FeCoP [F-43m] by DFT (PBE) -> cell volume per atom 13 Å³ per atom
ScNbIn₂ [P4/mmm, #123] by r2SCAN meta-GGA -> cell volume per atom 20 Å³ per atom
K2PbO3 [Cmc21] by r2SCAN meta-GGA -> cell volume per atom 19 Å³ per atom [measured: K2PbO3 (P63/mcm): volume 15.87 Å³/atom (diffraction)]
C15 ScAl2 [Fd-3m] by r2SCAN meta-GGA -> cell volume per atom 18 Å³ per atom